First-principles data

Calculations on AgScHfSe4 in P4122 with HSE06 hybrid DFT yield a volume of 25 Å³/atom.

Calculations on rhombohedral Ba3MgCdAs2Se2 in #160 with r2SCAN+rVV10 yield a volume of 31 Å³/atom.

Calculations on rhombohedral Na3Ti8B18 in #166 with r2SCAN+rVV10 yield a volume of 10 Å³/atom.

Calculations on NaAl2TaN4 in R-3m with r2SCAN+rVV10 yield a volume of 11 Å³/atom.

With r2SCAN+rVV10, we obtain for monoclinic Cd30SnSe22S10 in #8 a volume of 27 Å³/atom.

With r2SCAN meta-GGA, we obtain for tetragonal BaLaPd6 in #123 a volume of 19 Å³/atom.

With r2SCAN meta-GGA, we obtain for Mo9HgB9 in Imma a volume of 11 Å³/atom.

With r2SCAN meta-GGA, we obtain for FeSi-type PdGa a volume of 15 Å³/atom. In experiments on it, the volume is 14.68 Å³/atom (295 K, diffraction).